{"compound": "skutterudite RhAs3", "method": "OFR2", "bulk modulus [GPa]": 136, "expt.": "bulk modulus 130 GPa (skutterudite)"}
{"compound": "tetragonal Be4B", "space_group": "P4/nmm, no. 129", "method": "MS2", "bulk modulus [GPa]": 143, "expt.": "bulk modulus 132 GPa (ceramic, contains BeO and BeB2 impurities and some porosity)"}
{"compound": "ilmenite TiFeO3", "method": "rVV10, under hydrostatic pressure", "bulk modulus [GPa]": 183, "expt.": "bulk modulus 177 GPa (high-pressure X-ray diffraction)"}
{"compound": "hexagonal ReB4", "space_group": "P6_3/mmc, no. 194", "method": "r2SCAN0", "bulk modulus [GPa]": 343}
{"compound": "wolframite-type MgWO4", "space_group": "P2/c", "method": "r2SCAN, Reuss's bound at 300 K", "bulk modulus [GPa]": 141, "expt.": "bulk modulus 160 GPa (wolframite, powder, high-pressure x-ray diffraction)"}
{"compound": "rhombohedral Be2SiO4", "space_group": "R-3, no. 148", "method": "PET-OMat, Reuss's bound at 300 K, on a structure that the potential relaxed and DFT didn't", "bulk modulus [GPa]": 169, "expt.": "bulk modulus 201 GPa (phenakite, single crystal, isothermal, single-crystal XRD compression)"}
{"compound": "Al2ZnO4 spinel", "space_group": "Fd-3m, no. 227", "method": "DFT-LDA", "bulk modulus [GPa]": 218, "expt.": "bulk modulus 201.7 GPa (gahnite, powder, isothermal, third-order Birch-Murnaghan, unusually high K' = 7.62)"}
{"compound": "cubic W2ZrO8", "space_group": "P2_13, no. 198", "method": "RPBE", "bulk modulus [GPa]": 75, "expt.": "bulk modulus 74.5 GPa (alpha, cubic, 300 K, resonant ultrasound)"}
{"compound": "spinel-type K2ZnC4N4", "method": "r2SCANh", "bulk modulus [GPa]": 19}
{"compound": "scheelite-type MoCaO4", "space_group": "I4_1/a, no. 88", "method": "PBE+U", "bulk modulus [GPa]": 73, "expt.": "bulk modulus 80 GPa"}
{"compound": "calcite CaCO3", "space_group": "R-3c, no. 167", "system": "at the r²SCAN equilibrium geometry", "method": "RPA", "remark": "Reuss's bound; only a stand-in for this quantity", "bulk modulus [GPa]": 81, "expt.": "bulk modulus 74.8 GPa (calcite)"}
{"compound": "spinel Ga2ZnO4", "method": "vdW-DF2", "bulk modulus [GPa]": 148, "expt.": "bulk modulus 233 GPa (spinel)"}
{"compound": "HgTe", "space_group": "F-43m", "method": "PET-OMat, Reuss's bound at 300 K, on a structure that the potential relaxed and DFT didn't", "bulk modulus [GPa]": 30, "expt.": "bulk modulus 42.3 GPa (zincblende)"}
{"compound": "CsCl-type AgLa", "space_group": "Pm-3m, no. 221", "method": "optB86b-vdW", "bulk modulus [GPa]": 56, "expt.": "bulk modulus 48.9 GPa (270 K, from measured elastic constants)"}
{"compound": "rock-salt KF", "method": "r2SCANh", "bulk modulus [GPa]": 36, "expt.": "bulk modulus 34.2 GPa (4.2 K)"}
{"compound": "Rh", "method": "PET-MAD, Reuss's bound at 300 K, on a structure that the potential relaxed and DFT didn't", "bulk modulus [GPa]": 231, "expt.": "bulk modulus 270.4 GPa (measurement temperature between 1 and 300 K)"}
{"compound": "chalcopyrite CuGaSe2", "space_group": "I-42d", "method": "BEEF-vdW", "bulk modulus [GPa]": 54, "expt.": "bulk modulus 71 GPa (chalcopyrite)"}
{"compound": "corundum-type Ti2O3", "method": "LAK", "bulk modulus [GPa]": 205, "expt.": "bulk modulus 206 GPa (powder, synchrotron X-ray diffraction in a diamond anvil cell)"}
{"compound": "hexagonal CuH", "space_group": "P6_3mc, no. 186", "method": "PBE0", "bulk modulus [GPa]": 104, "expt.": "bulk modulus 72 GPa (wurtzite, powder, equation of state from earlier experiment)"}
{"compound": "B2 AgMg", "space_group": "Pm-3m, no. 221", "method": "rev-vdW-DF2", "bulk modulus [GPa]": 68, "expt.": "bulk modulus 64.8 GPa (beta', single crystal, 350 K, from single-crystal elastic constants)"}
{"compound": "eitelite Na2MgC2O6", "method": "r2SCAN+rVV10, Reuss's bound, as under hydrostatic pressure", "bulk modulus [GPa]": 78, "expt.": "bulk modulus 68.6 GPa (single crystal, synchrotron single-crystal XRD in a diamond-anvil cell)"}
{"compound": "ceria (CeO2)", "space_group": "Fm-3m, no. 225", "method": "LAK", "bulk modulus [GPa]": 179, "expt.": "bulk modulus 230 GPa (fluorite, pressure derivative 4, diamond anvil cell compression)"}
{"compound": "B2 NiAl", "space_group": "Pm-3m", "method": "DFT-LDA", "bulk modulus [GPa]": 187, "expt.": "bulk modulus 158 GPa"}
{"compound": "PbHfO3", "space_group": "Pbam", "method": "HSE06 hybrid DFT", "bulk modulus [GPa]": 128, "expt.": "bulk modulus 142 GPa (orthorhombic perovskite)"}